Simulation summary

When β-silicon nitride (pressurized to 5 GPa) is calculated with PBEsol, the mean atomic volume is 10.3 Å³ per atom. In experiments on Si3N4 (P63/m) at ambient pressure, the volume is 10.42 Å³/atom (diffraction).